Within GGA-PBEsol, Sn2Au3Cu3 (P-6m2, No. 187) is found to have a volume of 17 Å³/atom.
TaRu (P4/mmm) (-1% biaxial strain in the (110) plane) was studied in revTPSS, where its volume equals 15 Å³/atom. In the lab, unstrained TaRu (P4/mmm) shows a volume of 15.96 Å³/atom (diffraction).
ordered In0.5Al0.5P (P3m1, No. 156) was studied in MACE-MPA-0+D3(BJ) (machine-learned potential), where its volume equals 23 Å³/atom.
Within GGA-PBEsol, CrWO6 (P4/mmm, No. 123) (P = 3 GPa) is found to have a volume of 13 Å³/atom.
Within PBE+U, GdAu6In6 (C2/m) is found to have a volume of 22 Å³/atom.
cubic perovskite MoPbO3 (Pm-3m, No. 221) (P = 2 GPa) was studied in GGA-PBE, where its volume equals 13 Å³/atom.
Within r²SCAN, ordered Zr0.5Hf0.5O2 (I-4m2, No. 119) is found to have a volume of 14 Å³/atom.
Na2Au2TeSe (P4mm) (at 0.5 GPa) was studied in DFT-LDA, where its volume equals 22 Å³/atom.
In6AlP3Sb4 (R3m) (at 1 GPa) was studied in GGA-PBEsol, where its volume equals 29 Å³/atom.
Within GGA-PBE, HfMgP2 (R-3m, No. 166) is found to have a volume of 19 Å³/atom.
Within MACE-MPA-0+D3(BJ) (machine-learned potential), TaNbO5 (Pmn21) is found to have a volume of 14 Å³/atom.
Within PBE+D3(BJ), cubic PbCsF3 (Pm-3m, No. 221) (-0.75% (001) biaxial strain) is found to have a volume of 23 Å³/atom. Experiment gives unstrained PbCsF3 (Pm-3m) a volume of 21.77 Å³/atom (diffraction).